Calculated properties

According to HSE, wurtz-stannite Li2CdGeS4 has a lattice constant b of 6.888 Å and a lattice constant c of 6.396 Å. In experiments on Li2CdGeS4 (Pmn21), a = 7.737, b = 6.85, c = 6.369 Å (single crystal, 295 K, single-crystal X-ray diffraction, on the paper's own axes).
According to r²SCAN, monoclinic Cu2GeS3 [Cc] has a lattice constant b of 11.213 Å, a lattice constant c of 6.442 Å and a cell angle β of 108.99 degrees. When it is measured, a = 6.449, b = 11.319, c = 6.428 Å (on the paper's own axes).
At the GGA-PBEsol level, brannerite-type MgV2O6 shows a lattice constant b of 3.462 Å, a lattice constant c of 6.702 Å and a cell angle β of 113.00 degrees. Experiment gives MgV2O6 (C2/m) a = 9.279, b = 3.502, c = 6.731 Å (powder, X-ray diffraction, on the paper's own axes).
According to r²SCAN, K2AgVS4 [Fddd] has a lattice constant b of 13.048 Å and a lattice constant c of 22.348 Å. Measurements on K2AgVS4 (Fddd) find a = 5.807, b = 12.939, c = 22.296 Å (diffraction, on the paper's own axes).